crystal; space group; case; theory; V/N [A^3/atom]; experiment
SnGe (tin germanide); Pmma, No. 51; -; GGA-PBEsol; 28.6; -
GaAlSrB2O7; R3, No. 146; -3% biaxial strain in the (0001) plane; r2SCAN0; 13.6; -
Ru2AuGa4 intermetallic; I4/mmm, No. 139; -; HISS+SOC; 15.4; -
NbMo3 intermetallic; Fm-3m, No. 225; -; MS0; 16.0; -
ScHfO2 (scandium hafnium oxide); P6_3/mmc, No. 194; -; r2SCAN+rVV10; 11.3; -
SrCaO2 (strontium calcium oxide); P4/mmm, No. 123; at 4 GPa; PET-OMAD-S (machine-learned potential); 14.7; -
NbCo2Cu intermetallic; Fm-3m, No. 225; -1.5% biaxial strain in the (001) plane; DFT-LDA; 11.7; -
Sr2MgBi2 intermetallic; Cmc2_1, No. 36; -; GGA-PBEsol; 34.6; -
TlSe-type InGaTe2; I4/mcm; -2% biaxial strain in the (110) plane; PET-MAD-S 1.6 (machine-learned potential); 30.1; -
Ba2Al3Si; P-6m2; -; optPBE-vdW; 29.8; -
Ag2GeS3; Cc, No. 9; +1% biaxial strain in the (010) plane; GGA-PBEsol; 21.7; unstrained Ag2GeS3 (Cmc21): volume = 22.06 Å³/atom (diffraction)
Ta2Sn; I4/mmm; -; SOGGA; 18.5; -
BaSr7Au4; P3m1; -; SevenNet-l3i5 (machine-learned potential); 45.2; -
HfZr2S2Se2Te2; Cm; -1.2% biaxial strain in the (001) plane; r2SCAN+D3(BJ); 26.4; -
CdHgZn2Se4; Cm; +1% uniaxial strain along [100]; GGA-PBEsol; 25.3; -
Sc3Ni2Zn intermetallic; P4/mmm, No. 123; -; HSE06 hybrid DFT; 16.7; -
YCoAl2 intermetallic; Cmcm, No. 63; -; GGA-PBEsol; 17.2; -
KZrF5 (potassium zirconium fluoride); Immm, No. 71; -; r2SCAN+D3(BJ)-ATM; 20.0; KZrF5 (P-1): volume = 13.64 Å³/atom (293 K, diffraction)
AgCuAl3 intermetallic; I4mm, No. 107; -; GGA-PBEsol; 15.0; -
CsRbS2 (cesium rubidium sulfide); Imm2, No. 44; -; HSE06 hybrid DFT; 40.8; -
WTiS2Te2; P-6m2, No. 187; -; rVV10; 22.7; -
HfMoNi2Ge4 (hafnium molybdenum nickel germanide); P4mm, No. 99; -; HSE06 hybrid DFT; 14.9; -
B2CTe; I-42d, No. 122; -; GGA-PBEsol; 11.4; -
Ca2CuO3 (calcium copper oxide); Immm, No. 71; +0.5% uniaxial strain along [001]; HSE06 hybrid DFT; 12.5; unstrained Ca2CuO3 (Immm): volume = 12.56 Å³/atom (diffraction)
In4HgSb4S; R3m, No. 160; -; r2SCAN meta-GGA; 33.6; -
Mg3ZnS4 (magnesium zinc sulfide); R3m, No. 160; -; r2SCAN meta-GGA; 21.8; -
Al3InSbAs3; P3m1, No. 156; -1.5% biaxial strain in the (10-10) plane; DFT-LDA; 24.5; -
TiGaSi (titanium gallium silicide); Cmcm, No. 63; at 9 GPa; r2SCAN meta-GGA; 14.0; -
HgMoO4 (mercury molybdenum oxide); C2/c, No. 15; -; r2SCAN meta-GGA; 13.8; volume = 13.58 Å³/atom (diffraction)
CdAgNaSiS2Se2; P1, No. 1; -; r2SCAN meta-GGA; 24.6; -
Sc3Si5 (scandium silicide); P-62m, No. 189; -; LAK; 16.8; -
Hf3Te2SH3Br3; Cm, No. 8; -; MACE-MPA-0+D3(BJ) (machine-learned potential); 19.5; -